Calculated properties

Formula, Space group, Method, Result, measured
iron cobalt copper nitride (FeCo2CuN), #123, r²SCAN+SOC, orbital moment μL of Cu for spins parallel to the a axis 0.005 μB; orbital moment μL of N for spins parallel to the a axis 0.002 μB, -
intermetallic Ba2AuIn12, #125, DFT (r2SCAN), average volume of barium atoms by Bader partitioning 29.4 Å³; average volume of gold atoms by Bader partitioning 26.7 Å³; average volume of indium atoms by Bader partitioning 28.4 Å³, -
titanium niobium germanide (Ti2NbGe), #123, DFT (r2SCAN), imaginary part of the dielectric constant due to interband transitions at 3 eV 16; imaginary part of the dielectric constant due to interband transitions at 5 eV 11, -
Cr4CoIr3, I4/mmm, DFT (r2SCAN), maximum spin moment within an atomic sphere 2.64 μB, -
intermetallic Sr5Cd3, #140, DFT (r2SCAN), maximum spin moment within an atomic sphere 0.24 μB, -
intermetallic MnIrCuGa, #216, DFT (r2SCAN), σ_abs/V for a small spherical nanoparticle in water at λ = 400–700 nm 14 μm²/μm³; σ_abs/V for a small spherical nanoparticle in water at λ = 700–1350 nm 5.0 μm²/μm³, -
cochromite (cobalt chromite), -, r²SCAN+U, "pressure derivative of the band gap -0.5 meV/GPa; calculated V(dE_g/dV) 0.10 eV; calculated dE_g^dir/d ln V -0.57 eV; relative change in magnetic moment per unit volumetric strain, (dM/M)/(dV/V) 0.25; bulk modulus of elasticity 199 GPa", "bulk modulus 209 GPa (powder, synchrotron XRD in diamond anvil cell)"
intermetallic CuInSn4, #15, DFT (r2SCAN), colour parameter L* 92; a* coordinate in CIELAB color space 0.00; CIE b* 0.00; chroma (C*ab) 0.00, -